Simulation summary

compound & space group & system & experiment & theory & remark & top zone-centre optical mode [cm^-1] \\
\hline
Mg8 S1 Se1 Te6 & Pm & -1% uniaxial strain parallel to [010] & - & HSE06 & without LO-TO splitting & 314 \\
SnMoS3Te & P3m1 & - & - & rev-vdW-DF2 & without LO-TO splitting & 412 \\
NaLiSrSiO4 & I-4 & -2% biaxial strain in the (001) plane & - & r2SCAN+D4 & without LO-TO splitting & 893 \\
GaIn$_2$PSb$_2$ & P$\bar{4}$m2 & - & - & r2SCAN & without LO-TO splitting & 300 \\
Ni$_2$LuMgP$_2$ & P$\bar{3}$m1 & - & - & PBEsol & without LO-TO splitting & 390 \\
AlGaS$_2$Se & Cm & (100) in-plane biaxial strain of +0.5% & - & LDA & without LO-TO splitting & 494 \\
Y2GaSi2 & Immm & - & - & PET-MAD-S 1.6 (machine-learned potential) & without LO-TO splitting & 382 \\
Na2HfF6 & P-62m & - & - & PBEsol & without LO-TO splitting & 503 \\
HgGa$_3$Ti$_4$ & I4/mmm & - & - & HSE06 & without LO-TO splitting & 306 \\
HfRuCoGa & F-43m & - & - & HSEsol & without LO-TO splitting & 248 \\
PdB & Cmcm & - & - & PBEsol & without LO-TO splitting & 808 \\
ZnInGaZrN4 & Pm & - & - & r2SCAN & without LO-TO splitting & 708 \\
SrZnAl2O5 & C2 & - & - & r2SCAN & without LO-TO splitting & 891 \\
GeSi9C2 & Pmm2 & +2.4% uniaxial strain along [100], other dimensions held & - & PBEsol & without LO-TO splitting & 593 \\
In5P4Sb & Cm & - & - & PBEsol & without LO-TO splitting & 325 \\
Ca$_2$SiGeO$_6$ & Fm$\bar{3}$m & in the unit cell of Sr$_2$SiGeO$_6$ & - & PBEsol & without LO-TO splitting & 817 \\
Mo$_2$NbTaC$_2$ & P3m1 & - & - & MACE-MPA-0 (machine-learned potential) & without LO-TO splitting & 499 \\
Lu$_2$LaCs$_3$S$_6$ & Cm & - & - & PET-OMat-S (machine-learned potential) & without LO-TO splitting & 259 \\
Zn$_2$Mg$_2$SeS$_3$ & C2 & - & - & PBEsol & without LO-TO splitting & 346 \\
RbScCdF6 & P312 & - & - & PET-MAD-S 1.6 (machine-learned potential) & without LO-TO splitting & 480 \\
PdPtTa$_2$ & Cmmm & - & - & PBEsol & without LO-TO splitting & 206 \\
ordered Mg$_{0.75}$Hg$_{0.25}$S & P$\bar{4}$3m & under 4 GPa pressure & - & PBEsol & without LO-TO splitting & 384 \\
Hf$_3$CN$_2$ & P$\bar{6}$2m & - & - & PBEsol & without LO-TO splitting & 545 \\
In$_3$AuBa & I4mm & - & - & optPBE-vdW & without LO-TO splitting & 139 \\
ordered KTe$_{0.5}$S$_{1.5}$ & Cc & - & KTe0.5S1.5 (P21/c): highest zone-centre phonon = 371 cm⁻¹ (far-infrared spectroscopy) & r2SCAN & without LO-TO splitting & 365 \\
CZTSe & I$\bar{4}$2m & (110) in-plane biaxial strain of +2% & unstrained Cu2ZnSnSe4 (I-4): highest zone-centre phonon = 236 cm⁻¹ (powder, Raman) & r2SCAN & without LO-TO splitting & 222 \\
SnCuLu & P6$_3$/mmc & - & - & r2SCAN & without LO-TO splitting & 214 \\
RhVZr$_2$ & P4/mmm & - & - & HSE06 & without LO-TO splitting & 255 \\
Sc3Au2Pt & P4/mmm & - & - & PBEsol & without LO-TO splitting & 252 \\
ordered Rb$_2$Te$_{0.5}$Se$_{0.5}$ & P4/mmm & - & - & HSE06 & without LO-TO splitting & 95 \\
AlCu$_2$AgO$_4$ & I$\bar{4}$2m & - & - & PET-OMat-S (machine-learned potential) & without LO-TO splitting & 665 \\
TaNb5S6 & P-31m & +3% biaxial strain in the (0001) plane & - & HISS & without LO-TO splitting & 384 \\